Simulation summary

Within HSE12s, F substituting for N (site 1 of 3) in Zr6N5 (space group C2/m) (1 in 15) is found to have a D(E) averaged from about 0.4 eV below to about 0.4 eV above E_F of 0.317 states/eV per atom.

A neutral vacant Si site (VSi) (site 2 of 4) in SnGe11Si4 (space group P1) (32 atoms per supercell) was studied in GFN1-xTB (tight binding), where its D(E) averaged from about 0.4 eV below to about 0.4 eV above E_F equals 0.259 states/eV per atom.

Pt2Ir3La (space group P6/mmm) was studied in PBEsol, where its D(E) averaged from about 0.4 eV below to about 0.4 eV above E_F equals 0.827 states/eV per atom.

Within HSE06, a Ge dopant on a Sb site (GeSb) in Co3La3Sb (space group P63/m) (substituted fraction x = 1/4) (remark: doubtful: the cells may be in different spin or electronic states, so their differences needn't come from the stated change) is found to have a D(E) averaged from about 0.4 eV below to about 0.4 eV above E_F of 0.553 states/eV per atom, a DOS spin polarization near E_F of -9.22 %, a total spin magnetic moment of the cell of 15.46 μB and a maximum atom-resolved spin moment of 2.098 μB.

An Al dopant on a Sn site (AlSn) (next to 6 In and 6 Sn) in Sn5In7 (space group Pmm2) (with 10% aluminum) was studied in r²SCAN (remark: doubtful), where its D(E) averaged from about 0.4 eV below to about 0.4 eV above E_F equals 0.408 states/eV per atom.

Within r2SCAN+SOC, CrB-type YSi (space group Cmcm) is found to have a D(E) averaged from about 0.4 eV below to about 0.4 eV above E_F of 0.492 states/eV per atom.

Within PBEsol, a Nb dopant on a Si site (NbSi) in fluorite-type CoSi2 (space group Fm-3m) (substituted fraction x = 1/16) is found to have a D(E) averaged from about 0.4 eV below to about 0.4 eV above E_F of 0.385 states/eV per atom.

Au4Ag2Pt9 (space group P-1) was studied in SOGGA, where its D(E) averaged from about 0.4 eV below to about 0.4 eV above E_F equals 0.913 states/eV per atom.

Within LDA, a Sb dopant on a Se site (SbSe) (3-fold site) in a sheet of ZrSe3 (with 16.7% antimony) (remark: doubtful: the cells may differ in a second way, such as a distortion that only some of them made, so their differences needn't come from the stated change) is found to have a D(E) averaged from about 0.4 eV below to about 0.4 eV above E_F of 0.317 states/eV per atom.

Ir3Ca5O12 (space group P-62m) was studied in rev-vdW-DF2, where its D(E) averaged from about 0.4 eV below to about 0.4 eV above E_F equals 0.535 states/eV per atom.

Within PBEsol, neutral C in an interstitial position (C_i) in Cu3Si (space group C2/m) (32 atoms per supercell) is found to have a D(E) averaged from about 0.4 eV below to about 0.4 eV above E_F of 0.273 states/eV per atom.

A Zr dopant on a La site (ZrLa) in Ag6La2Ca (space group P6/mmm) (substituted fraction x = 1/6) was studied in r2SCAN+SOC, where its D(E) averaged from about 0.4 eV below to about 0.4 eV above E_F equals 0.672 states/eV per atom.

Within PBEsol, 3R-FeCuO2 (remark: doubtful: it relaxed to a cell whose proportions differ from the given one's by over 8%) is found to have a D(E) averaged from about 0.4 eV below to about 0.4 eV above E_F of 0.612 states/eV per atom, a DOS spin polarization near E_F of -86.99 % and a maximum atom-resolved spin moment of 0.926 μB. In experiments on FeCuO2 (R-3m), the ordered moment is 4.4 μB (for Fe, by neutron diffraction).

Cu4Pt3 (space group R3) was studied in r²SCAN, where its D(E) averaged from about 0.4 eV below to about 0.4 eV above E_F equals 0.623 states/eV per atom.

Within HSE06, Ca2Mg9La (space group C2/m) is found to have a D(E) averaged from about 0.4 eV below to about 0.4 eV above E_F of 0.538 states/eV per atom.

LaCu2Bi2S2O4 (space group C2/m) was studied in HSE06+D3(BJ), where its D(E) averaged from about 0.4 eV below to about 0.4 eV above E_F equals 0.243 states/eV per atom.

Within PBEsol, Ga5FeZr (space group P4/mmm) is found to have a D(E) averaged from about 0.4 eV below to about 0.4 eV above E_F of 0.400 states/eV per atom.

Ga6HfSc (space group P4/mmm) was studied in LDA, where its D(E) averaged from about 0.4 eV below to about 0.4 eV above E_F equals 0.324 states/eV per atom.

In5Se6 (space group C2/m) was studied in r²SCAN, where its D(E) averaged from about 0.4 eV below to about 0.4 eV above E_F equals 0.223 states/eV per atom.

Within LDA, SnCu2Ca2 (010) (space group C2/c) (5.6 Å slab) is found to have a D(E) averaged from about 0.4 eV below to about 0.4 eV above E_F of 0.588 states/eV per atom.

A Ge dopant on a Ti site (GeTi) in AlTi3C (space group Pm-3m) (substituted fraction x = 1/24) was studied in r²SCAN, where its D(E) averaged from about 0.4 eV below to about 0.4 eV above E_F equals 0.660 states/eV per atom.

PdTi2SiGe (space group Pmc21) was studied in BEEF-vdW, where its D(E) averaged from about 0.4 eV below to about 0.4 eV above E_F equals 0.681 states/eV per atom and its Ti2PdSi2–Ti2PdGe2 mixing energy (P4/mbm endmembers as reference) equals 4.126 meV/atom.

A neutral vacant Ag site (VAg) (14-fold site) in AlAg4Mg3 (space group R-3m) (32 atoms per supercell) was studied in HISS, where its D(E) averaged from about 0.4 eV below to about 0.4 eV above E_F equals 0.242 states/eV per atom.

A Ge dopant on a Ga site (GeGa) in Ga2Mo2C (space group P63/mmc) (substituted fraction x = 1/16) was studied in SOGGA, where its D(E) averaged from about 0.4 eV below to about 0.4 eV above E_F equals 0.427 states/eV per atom.

CsCl-type AlIr was studied in HSE06 (remark: doubtful), where its D(E) averaged from about 0.4 eV below to about 0.4 eV above E_F equals 0.175 states/eV per atom.

P substituting for O in Zr6NO (space group P-31c) (1 in 4) was studied in SOGGA, where its D(E) averaged from about 0.4 eV below to about 0.4 eV above E_F equals 0.718 states/eV per atom.

Neutral Cu on the Al site (CuAl) (next to 3 Al, 7 Cu and 1 Ru) in Al5Cu4Ru (space group Cm) (30 atoms per supercell) was studied in PBEsol, where its D(E) averaged from about 0.4 eV below to about 0.4 eV above E_F equals 0.356 states/eV per atom.

Within SCAN+rVV10, a Pt dopant on a Pd site (PtPd) in PdMgSrSi2 (space group I-4m2) (substituted fraction x = 1/5) is found to have a D(E) averaged from about 0.4 eV below to about 0.4 eV above E_F of 0.328 states/eV per atom.

Within r2SCAN+SOC, a W dopant on a Si site (WSi) in γ-Nb5Si3 (with 8.33% tungsten) is found to have a D(E) averaged from about 0.4 eV below to about 0.4 eV above E_F of 0.610 states/eV per atom.

Zn substituting for Ru in RuB (space group P-6m2) (25% Zn) was studied in BEEF-vdW, where its D(E) averaged from about 0.4 eV below to about 0.4 eV above E_F equals 0.288 states/eV per atom.

An Au dopant on a Ru site (AuRu) (next to 4 Al, 1 Pt, 5 Ru and 4 Ti) in Al3Pt2Ru2Ti (space group P4mm) (substituted fraction x = 1/8) was studied in HSE06, where its D(E) averaged from about 0.4 eV below to about 0.4 eV above E_F equals 0.240 states/eV per atom.

Neutral N in an interstitial position (N_i) in Al3GaPd4 (space group R3) (32 atoms per supercell) was studied in r²SCAN, where its D(E) averaged from about 0.4 eV below to about 0.4 eV above E_F equals 0.222 states/eV per atom.